{"compound": "B4PAsSb2", "space_group": "Pmm2", "method": "PBEsol+D4+SOC", "lowest Γ-point phonon frequency excluding acoustic modes (imaginary reported as negative) [cm⁻¹]": 108.6}
{"compound": "ordered Au2AgZn0.5Cd0.5", "space_group": "I4/mmm", "method": "PET-MAD-S 1.6 (machine-learned potential)", "average volume per atom [Å³ per atom]": 17.5}
{"compound": "hcp ruthenium", "method": "vdW-DF3-opt2", "remark": "without LO-TO splitting", "highest optical phonon frequency at Γ [cm⁻¹]": 261}
{"compound": "ordered In0.4Al0.6P", "space_group": "I-4m2", "method": "SCAN", "calculated VBM–CBM gap [eV]": 1.68}
{"compound": "YMn2O6", "space_group": "P-31m", "method": "SevenNet-0 (machine-learned potential)", "average volume per atom [Å³ per atom]": 11.8}
{"compound": "Ag4LaY", "space_group": "F-43m", "method": "r²SCAN", "lowest Γ-point phonon frequency excluding acoustic modes (imaginary reported as negative) [cm⁻¹]": 61.53}
{"compound": "NaAlPoTe", "space_group": "Ima2", "method": "SCAN+rVV10", "E_form [eV/atom]": -0.60}
{"compound": "chalcopyrite CdGeAs2", "space_group": "I-42d", "system": "+1.5% uniaxial strain along [110]", "method": "AM05", "strain energy per atom [meV per atom]": 1.269, "σ (uniaxial, tension positive) [GPa]": 1.114}
{"compound": "ordered In0.25Ga0.5Al0.25P", "space_group": "I-4", "method": "r²SCAN+D4", "ε∞ (isotropic average)": 8.853, "static refractive index n(0) averaged over directions": 2.975}
{"compound": "LiCuInAlSe4", "space_group": "I-4", "method": "WC", "hole eff. mass (directional harmonic avg.) [m_e]": 0.544, "ω_max(Γ) of the simulation cell [cm⁻¹]": 402.8, "ΔE_mix vs. I-4 Cu2InAlSe4 and I-4 Li2InAlSe4 [meV per atom]": 7.402}
{"compound": "calcium pyrovanadate", "space_group": "P-1", "method": "r²SCAN", "calculated smallest direct gap [eV]": 3.238, "experiment": "band gap = 2.67 eV (powder, UV-visible absorption edge)"}
{"compound": "ordered Si1.5Ge0.5C3", "space_group": "Cm", "system": "+1.5% biaxial strain parallel to (100)", "method": "RS-DDH", "calculated smallest direct gap [eV]": 1.707}
{"compound": "Ti2NbN3", "space_group": "I4/mmm", "method": "LDA", "average volume per atom [Å³ per atom]": 9.5}
{"compound": "ordered Al0.25In0.75Te", "space_group": "I422", "method": "optB86b-vdW", "remark": "doubtful: it includes the strain energy of another functional's geometry", "E_form [eV/atom]": -0.16}
{"compound": "NbIrAgAl", "space_group": "F-43m", "method": "optB88-vdW", "lowest Γ-point phonon frequency excluding acoustic modes (imaginary reported as negative) [cm⁻¹]": 95.28}
{"compound": "Ba2PbSnSe3S", "space_group": "Pm", "method": "HSE", "calculated VBM–CBM gap [eV]": 1.82}